Computed values

formula  symmetry  case  method  remark  result  lab value
Li3NiCoMnO6  C2, #5  -  revPBE  -  Ni spin moment 1.50 Bohr magnetons; Mn spin moment 2.48 Bohr magnetons  -
barium magnesium fluoride (BaMgF4)  Cmc21, #36  -  PBE  -  theoretical minimum direct band gap 6.95 eV  optical gap = 9.5 eV (absorption onset from transmission and excitation spectra)
Cs3Cu2I5  Pnma, #62  -  HSEsol  -  average volume per atom 41.6 Å³/atom  volume = 42.61 Å³/atom (diffraction)
KSb5S8  Pc, #7  geometry from r2SCAN plus rVV10 nonlocal correlation  LC-ωPBE  -  theoretical E_gap 6.54 eV  optical gap = 1.82 eV (crystalline)
rocksalt sodium iodide  -  -  rev-vdW-DF2  -  average volume per atom 33.4 Å³/atom  volume = 33.90 Å³/atom (diffraction)
PrPt2  Fd-3m, #227  -  vdW-DF2  -  a-axis lattice constant 8.086 Å  a = 7.709 Å
cesium tetrachloromercurate (Cs2HgCl4)  Pnma, #62  -  HSE06+D3  -  theoretical minimum direct band gap 4.34 eV  -
copper oxysulfate (Cu2O(SO4))  C2/m, #12  -  r2SCAN+D4  -  average volume per atom 11.7 Å³/atom  volume = 11.94 Å³/atom (diffraction)
rocksalt europium telluride  Fm-3m, #225  -  HSE06  -  average volume per atom 36.5 Å³/atom  volume = 35.68 Å³/atom (diffraction)
orthorhombic palladium disulfide  -  -  rVV10  -  theoretical E_gap 0.00 eV  band gap = 0.7 eV
EuMg2Sb2  P-3m1, #164  -  HSEsol  -  theoretical minimum direct band gap 1.71 eV  -
BaHo2ZnO5  Pnma, #62  -  PBEsol  -  formation enthalpy -3.00 eV atom⁻¹  -
wulfenite (PbMoO4)  I41/a  -  PBE+U  -  static dielectric constant 37.8  static permittivity = 40.6 (along c, 297.5 K)
perovskite rubidium cobalt fluoride  -  -  LAK  -  a-axis lattice constant 4.133 Å  a = 4.138 Å (cubic perovskite, 298 K)
potassium metaborate (KBO2)  R-3c, #167  -  r2SCAN0  -  a-axis lattice constant 12.699 Å; cell length c 7.225 Å  a = 12.77, c = 7.35 Å
zinc-blende GaN  F-43m  -  r2SCAN0  without LO-TO splitting  highest-frequency Γ mode without LO–TO splitting 567 cm⁻¹  highest zone-centre phonon = 552 cm⁻¹
Rb2Cu2TiS4  P42/mcm  -  r2SCAN+rVV10  -  formation enthalpy -1.25 eV atom⁻¹  -
Zr2Ag  I4/mmm, #139  -  PET-MAD (a learned potential that was trained on r2SCAN), at its own relaxed structure and not DFT's  -  average volume per atom 21.4 Å³/atom  volume = 21.08 Å³/atom (diffraction)
γ′-tetrairon nitride  -  -  r2SCAN-L  -  a-axis lattice constant 3.801 Å  a = 3.791 Å (ordered fcc)
hcp osmium  -  -  PBE  -  elastic modulus C33 823 GPa; elastic modulus C44 256 GPa; elastic modulus C66 256 GPa  C33 = 819.9 GPa (single crystal, 300 K), C44 = 259.2 GPa (single crystal, 300 K), C66 = 268 GPa (single crystal)
skutterudite CoAs3  Im-3  -  HSEsol  -  average volume per atom 16.6 Å³/atom  volume = 17.26 Å³/atom (diffraction)
hexagonal La2O3  P-3m1  -  r²SCAN  -  a-axis lattice constant 3.935 Å; cell length c 6.126 Å  a = 3.94 Å (hP5)
orthorhombic YTiO3  -  -  BEEF-vdW  -  formation enthalpy -3.24 eV atom⁻¹  -
monoclinic lanthanum phosphate  -  -  HSE06+D3  -  theoretical minimum direct band gap 7.77 eV  band gap = 8.7 eV